Simulation summary

[DFT-PBEsol] orthorhombic Mg2Ge (#62), -1.6% biaxial strain in the (001) plane: volume = 19 Å³/atom
[rev-vdW-DF2] monoclinic LiCdI3 (#12), +0.8% uniaxial strain along [100]: volume = 37 Å³/atom
[DFT (r2SCAN)] trigonal Nb2Mo2CN3 (#156), +2.4% uniaxial strain along [0001]: volume = 11 Å³/atom
[rev-vdW-DF2] hexagonal HgGaSSe (#186): volume = 24 Å³/atom
[DFT-PBEsol] hexagonal Na2TaVS4 (#189): volume = 17 Å³/atom
[DFT-PBEsol] Fe2Pt2PdNi2 (C2/m), +0.5% uniaxial strain along [001]: volume = 13 Å³/atom
[DFT-PBEsol] palmierite-type Ba3Nb2O8: volume = 17 Å³/atom [expt.: volume = 17.29 Å³/atom (diffraction)]
[MACE-MPA-0 (machine-learned potential)] rhombohedral CdScSbS (#160): volume = 31 Å³/atom
[hybrid DFT (HSE06)] tetragonal USbSe (#129): volume = 26 Å³/atom [expt.: volume = 25.20 Å³/atom (diffraction)]
[hybrid DFT (HSE06)] CdHg4Se5 (I-4): volume = 29 Å³/atom
[vdW-DF3-opt1] Cs3NaPd2H4 (Amm2): volume = 24 Å³/atom
[DFT-PBEsol] rock-salt UAs: volume = 23 Å³/atom [expt.: volume = 23.96 Å³/atom (diffraction)]
[DFT-PBEsol] monoclinic AuMnS2 (#15): volume = 16 Å³/atom
[r2SCAN+D3(BJ)] W2N3 (P63/mmc), at 6 GPa: volume = 11 Å³/atom
[SevenNet-l3i5 (machine-learned potential)] tetragonal BaPtN (#131): volume = 21 Å³/atom
[PET-MAD-S 1.6 (machine-learned potential)] tetragonal PbSnTe2 (#123), -2.25% biaxial strain in the (001) plane: volume = 32 Å³/atom